According to GGA-PBEsol, intermetallic MoIr₃ (Pm3̄m, #221) has a mass density of 19.58 g/cm^3, a mean nearest-neighbor separation of 2.722 Å, a unit-cell edge length a of 3.850 Å and a Mo-site bond length averaged over the 12 nearest neighbours of 2.722 Å. At the GGA-PBEsol level, scandium zinc silicide (Sc₂ZnSi) (P4/mmm, #123) shows a mass density of 4.335 g/cm^3, a mean nearest-neighbor separation of 2.832 Å, a unit-cell edge length a of 3.336 Å, a c-axis lattice parameter of 6.313 Å and a Si-site bond length averaged over the 14 nearest neighbours of 3.019 Å. At the r²SCAN level, indium gallium nitride (In₅GaN₆) (P31m, #157) shows a mass density of 6.805 g/cm^3, a mean nearest-neighbor separation of 2.070 Å, a unit-cell edge length a of 6.038 Å, a c-axis lattice parameter of 5.626 Å and a Ga-site bond length averaged over the 4 nearest neighbours of 1.968 Å. According to GGA-PBEsol, intermetallic CoAlCu₂ (P4mm, #99) has a mass density of 7.689 g/cm^3, a mean nearest-neighbor separation of 2.425 Å, a unit-cell edge length a of 2.903 Å, a c-axis lattice parameter of 5.457 Å and an Al-site bond length averaged over the 12 nearest neighbours of 2.587 Å. At the r²SCAN level, Ta₂Zr₄CN₅ (P3m1, #156) shows a mass density of 9.223 g/cm^3, a mean nearest-neighbor separation of 2.274 Å, a unit-cell edge length a of 3.137 Å, a c-axis lattice parameter of 17.09 Å and a Zr-site bond length averaged over the 6 nearest neighbours of 2.338 Å. According to GGA-PBEsol, K2PdC2 (P-3m1) has a mass density of 2.953 g/cm^3, a mean nearest-neighbor separation of 2.098 Å, a unit-cell edge length a of 5.092 Å, a c-axis lattice parameter of 5.226 Å and a K-site bond length averaged over the 3 nearest neighbours of 2.984 Å. Experiment gives it a = 5.109 Å (295 K, synchrotron powder diffraction). According to r²SCAN, Ge₂TeS (P4/mmm, #123) has a mass density of 5.413 g/cm^3, a mean nearest-neighbor separation of 2.859 Å, a unit-cell edge length a of 4.045 Å, a c-axis lattice parameter of 5.718 Å and a Ge-site bond length averaged over the 6 nearest neighbours of 2.860 Å. According to GGA-PBEsol, L12 NiAu3 (Pm-3m) (+3% uniaxial strain along [110]) has a mass density of 17.17 g/cm^3, a mean nearest-neighbor separation of 2.793 Å, a smallest first-neighbour distance of gold of 2.793 Å, a maximum first-shell Au–neighbour separation r_max of 2.892 Å and an average transverse strain of -1.255 %. According to GGA-PBE, Sr₂PtSO₆ (I4/m, #87) has a mass density of 6.755 g/cm^3, a mean nearest-neighbor separation of 1.936 Å, a unit-cell edge length a of 5.155 Å, a c-axis lattice parameter of 9.220 Å and a S-site bond length averaged over the 6 nearest neighbours of 1.723 Å. At the r²SCAN level, CO₂ (C2/c, #15) shows a mass density of 3.173 g/cm^3, a mean nearest-neighbor separation of 1.372 Å, a unit-cell edge length a of 7.155 Å, a cell length b of 3.884 Å, a c-axis lattice parameter of 7.250 Å and a lattice parameter β (conventional cell) of 113.9 degrees. Experimentally, CO2 (cubic, Pa-3) has a density of 1.56 g/cm³ (194 K). At the GGA-PBEsol level, lead tin selenide (PbSn₃Se₈) (Cmmm, #65) shows a mass density of 5.869 g/cm^3, a mean nearest-neighbor separation of 2.682 Å, a unit-cell edge length a of 9.091 Å, a cell length b of 9.176 Å, a c-axis lattice parameter of 8.106 Å and a Se-site bond length averaged over the 3 nearest neighbours of 2.728 Å. At the GGA-PBEsol level, D019 Ni₃Sn shows a mass density of 9.861 g/cm^3, a mean nearest-neighbor separation of 2.532 Å, a unit-cell edge length a of 5.227 Å, a c-axis lattice parameter of 4.196 Å and a Ni-site bond length averaged over the 12 nearest neighbours of 2.593 Å. Experiment gives Ni3Sn (P63/mmc) a = 5.3 Å (LT, Mg3Cd type, XRD).